DFT results

- rock-salt CsCl [Fm-3m]: MACE-MPA-0 (machine-learned potential) volume 44 Å³/atom; vs experiment: volume 43.24 Å³/atom (diffraction)
- Pt, (001) slab, 5.9-Å-thick slab: DFT (PBE) density of states within about 0.2 eV of the Fermi level 1.771 states/eV per atom
- ScS, (110) surface slab, around 9 Å in thickness: r2SCAN meta-GGA work function 2.9 eV
- PtSeTe [P3m1], neutral Se vacancy, 27-atom cell, from the pure elements: DFT (PBEsol) (remark: doubtful: it relaxed to a cell whose proportions differ from the given one's by over 8%) defect formation energy 2.0 eV
- monoclinic LiH2N [C2, #5]: DFT (PBEsol) lattice constant a 6.922 Å, lattice constant b 10.22 Å, lattice constant c 4.895 Å
- tetragonal FeSe [P4/nmm, #129], ultrathin sheet, layer number N = 1: DFT-LDA (remark: doubtful) density of states within about 0.2 eV of the Fermi level 0.727 states/eV per atom
- Sn2GeC [P-4m2]: DFT (PBEsol) volume 22 Å³/atom
- rhombohedral LaY [R3m, #160], neutral missing La atom (VLa) (site 1 of 3), in the yttrium-rich limit, using a cell of 24 atoms: r2SCAN meta-GGA defect formation energy 1.8 eV
- hexagonal LiGaGe [P63mc, #186], (11-20) slab, 8.4-Å-thick slab: DFT-LDA (remark: doubtful) density of states within about 0.2 eV of the Fermi level 0.095 states/eV per atom
- brucite H2MgO2 [P-3m1], sheet, 2 layers: HSE06@PBE calculated band gap 5.0 eV
- monoclinic GeSi5N8 [Pm, #6]: HSE06@PBE calculated widest gap near the Fermi level 5.457 eV, calculated gap between filled and empty levels 5.457 eV
- InGaTe2, neutral missing Ga atom (VGa) (site 2 of 2) in a sheet, 36-atom supercell, referenced to the pure elements: DFT (PBE) defect formation energy 2.0 eV
- orthorhombic GeS [Pnma], sheet, 1 layer: rev-vdW-DF2 mean distance to the nearest neighbour 2.413 Å, height between the outermost atoms 2.587 Å, lattice constant a 3.632 Å
- monoclinic YLuCl6 [C2, #5]: r2SCAN meta-GGA (remark: doubtful: it includes the strain energy of another functional's geometry) energy of formation -2.6 eV/atom
- trigonal CSi3 [P3m1, #156], (11-20) slab, 6.7-Å-thick slab: CHGNet 0.3.0 (machine-learned potential) surface energy 0.7 J/m2
- baddeleyite-type TiO2: PET-MAD-S 1.6 (machine-learned potential) volume 10 Å³/atom; vs experiment: volume 8.68 Å³/atom (diffraction)
- hexagonal NaBeAs [P63/mmc, #194], Cd-on-Na substitution (CdNa), 25% Cd doping: DFT (PBEsol) calculated gap between filled and empty levels 0.000 eV
- tetragonal InAlN2 [I-42d, #122], (110) slab, 6.6-Å-thick slab: HSE06@PBE electron affinity 4.0 eV
- thortveitite-type In2Ge2O7, N-on-O substitution (NO) (site 2 of 3), 4.76% N doping: DFT (PBE) calculated widest gap near the Fermi level 1.003 eV, calculated gap between filled and empty levels 1.003 eV; vs experiment: undoped In2Ge2O7 (C2/m): band gap 4.43 eV
- ZrTi2N3 [P-3m1], (10-10) surface, 8.0 Å film: PET-MAD-S 1.6 (machine-learned potential) surface energy 2.8 J/m2
- cubic V6CdGe [Pm-3, #200]: DFT (PBE) (remark: doubtful) density of states within about 0.4 eV of the Fermi level 1.407 states/eV per atom
- 3C-SiC, (110) slab, slab thickness 6.2 Å, H-passivated: DFT (PBEsol) electron affinity 2.8 eV
- MoSiC2 [R3m]: DFT (PBEsol) lattice constant a 3.091 Å, lattice constant c 16.65 Å
- hexagonal PtCu [P-6m2, #187], (11-20) slab, 8.2-Å-thick slab: PW91 calculated band gap 0.0 eV
- orthorhombic BaTiO3, neutral missing Ti atom (VTi), biaxially strained by +2.4% in the (001) plane, supercell of 30 atoms, pure-element chemical potentials: MACE-MPA-0 (machine-learned potential) defect formation energy 13.5 eV
- orthorhombic Sc3S2N [Immm, #71]: MACE-MPA-0 (machine-learned potential) volume 16 Å³/atom
- monoclinic Ge2Si3 [C2/m, #12], Ga-on-Ge substitution (GaGe) (next to 1 Ge and 3 Si), on 1 of 12 sublattice sites: mBJ calculated widest gap near the Fermi level 0.980 eV, calculated gap between filled and empty levels 0.000 eV
- tetragonal HfTiSe4 [I41/amd, #141], (110) slab, 12.5-Å-thick slab: DFT (PBEsol) ionization energy 5.9 eV
- MoSeTe [P63mc], sheet, 1 layer: HSEsol (remark: doubtful) electron affinity 3.4 eV
- In6PN5 [P31m], (10-10) surface, 16.4 Å film: HSE06 hybrid DFT calculated band gap 1.0 eV
- trigonal SiGe5C6 [P31m, #157]: r2SCAN meta-GGA calculated widest gap near the Fermi level 0.966 eV, calculated gap between filled and empty levels 0.966 eV
- monoclinic AlIn2GaP4 [Pm, #6]: DFT (PBEsol) calculated widest gap near the Fermi level 1.120 eV, calculated gap between filled and empty levels 1.120 eV; vs experiment: Al0.25Ga0.25In0.5P (alloy, F-43m): band gap 2.25 eV (disordered alloy, at direct-indirect crossover composition)